First-principles data

- FeB₂ (No. 62): r2SCAN+rVV10 volume 7.0 Å³/atom; vs expt.: FeB2 (P6/mmm): volume 8.12 Å³/atom (diffraction)
- Ag2CdSiSeS3 (Pc): r2SCAN+rVV10 E_form -0.53 eV/atom
- CdSc₂Se₄ (No. 227): r2SCAN+rVV10 total magnetic moment per atom 0.00 μ_B/atom
- Ga3AlP4 (P-43m): r2SCAN calculated bandgap energy 1.88 eV
- Ti₂TaSn (No. 63): r2SCAN E_form -0.30 eV/atom
- Zn2Sn2Sb3P (C2): HSE06 calculated direct gap E_g^dir 0.56 eV
- Sc₇Au₂Te₂ (No. 44): Boltzmann equation in the hybrid HSE06 (remark: without scattering by electrons; metallic, and in good metals electrons carry most of the heat; the lattice part leaves out scattering by electrons, so may be too high) max/min LTC anisotropy at 300 K (DFT-HSE06 + BTE) 1.20, lattice thermal conductivity along the least conductive direction at 300 K (BTE, HSE06) 1.69 W/mK, average κ_L at 300 K (HSE06, BTE) 1.89 W/mK
- Ba3Sc2O7 (I4/mmm): Meep, on r2SCAN WGP extinction ratio at 248 nm 0.9 dB, wire-grid polarizer transmittance at 248 nm 97 %
- Cu3Mg2SbO6 (R-3c): r2SCAN density ρ 5.34 g cm⁻³, formation energy with respect to competing phases -23 meV per atom, cohesive energy per atom 4.59 eV/atom
- Cs₃LuI₆(221̄) surface (No. 5): r2SCAN+rVV10 surface energy per unit area 0.16 J m-2
- Sc4Os7Ge6 (Im-3m): PBEsol G 92 GPa, Young's modulus (Y) 240 GPa
- Ho₆Cu₁₆Al₇ (No. 225): r2SCAN median-to-maximum ratio of the plasma frequencies along the three principal axes 1, solar absorption efficiency of a flat surface 35 %, visible light transmission (VLT) at 200 nm film thickness 0.00 %, quasi-static Q_LSPR (−ε_1/ε_2) at 555 nm 0.38, spectral reflectance at 555 nm 55 %, polarization contrast in reflectance at 555 nm 0 points
- LuBeGe (No. 187): r2SCAN+rVV10 B_0 102 GPa
- M'-type YTaO₄: r2SCAN with the gap of HSE06, with independent particles thin-film extinction coefficient (k) at λ = 193 nm 0.24, 193 nm refractive index (RI) of the film 2.89
- RhBO₃ (No. 167): r2SCAN+rVV10 G 119 GPa, Young's modulus (Y) 306 GPa
- Si₂BP (No. 122): AMSET without the carriers' screening of phonons (r2SCAN's bands fitted to HSE06's, with spin-orbit coupling) polar optical phonon (POP) fraction of intrinsic hole scattering at 900 K 75 %, thermoelectric power factor (PF) anisotropy ratio, best/worst axis, with hole doping optimized for the best axis (AMSET, T = 900 K) 1.0, doping-optimised p-type AMSET power factor along the most favourable axis at 900 K 94.6 μW/(cm K²), AMSET electrical conductivity at 900 K for a hole concentration of 10¹⁹ cm⁻³ 105 S/cm, μ_h (p = 10¹⁹ cm⁻³, 900 K, AMSET) 65 cm2/V·s
- Ta₂SbS₁₀ (No. 18): r2SCAN+D4 G 7 GPa, Young's modulus (Y) 18 GPa
- TaSb₃O₇ (No. 2): DD-RSH-CAM with spin-orbit coupling calculated bandgap energy 4.00 eV
- Mn₆O₁₁(OH) (No. 9): an independent-particle absorption spectrum (r2SCAN, shifted to HSE06's gap) (remark: by direct transitions alone, 0.30 eV above the indirect gap) optical absorption edge taken at α = 1 μm⁻¹ 1.64 eV
- CdInAlS₄ (No. 82): r2SCAN+rVV10 density ρ 3.75 g cm⁻³, formation energy with respect to competing phases 25 meV per atom, cohesive energy per atom 3.82 eV/atom
- Ba₂HgSe₃ (No. 62): DEVSIM, from AMSET on HSE06's bands n-channel I_ON 603 μA/μm
- HfZrN₂ (No. 166): r2SCAN resistivity ρ at 300 K 18.6 μΩ-cm
- Ta₆C₃N (No. 146): vdW-DF-cx density ρ 15.03 g cm⁻³, formation energy with respect to competing phases 52 meV per atom, N(E_F) 0.51 per eV per atom
- Li2ZnSnSe4 (I-42m): r2SCAN+rVV10 total magnetic moment per atom 0.00 μ_B/atom